Simulation summary

compound, space group, theory, volume [Å³ per atom], lab value
PbS, P63/m, r2SCAN+rVV10, 29.3, PbS (Fm-3m): volume 26.15 Å³/atom (diffraction)